[PBEsol] Ba2LaRuO6 in R-3: average volume per atom = 15.4 Å^3/atom; vs measured: Ba2LaRuO6 (P-1): volume 15.59 Å³/atom (diffraction)
[SevenNet-l3i5+D3(BJ) (machine-learned potential)] titanium(IV) oxide (TiO2) in P6_222: average volume per atom = 19.9 Å^3/atom; vs measured: TiO2 (P42/mnm): volume 10.39 Å³/atom (300 K, diffraction)
[WC] SnSi2O6 in C2: average volume per atom = 13.3 Å^3/atom
[PBE] Si3Ge in P-4m2: average volume per atom = 21.1 Å^3/atom
[PET-OMat-S (machine-learned potential)] Mn2FeCoNi12 in I4/mmm: average volume per atom = 11.1 Å^3/atom
[PBE] α-quartz silicon(IV) oxide: average volume per atom = 12.6 Å^3/atom; vs measured: volume 12.55 Å³/atom (diffraction)
[PBE] BNbO4 in I41/amd: average volume per atom = 9.0 Å^3/atom; vs measured: volume 8.81 Å³/atom (diffraction)
[PBE] NbHfPb2O6 in P4/mmm: average volume per atom = 14.0 Å^3/atom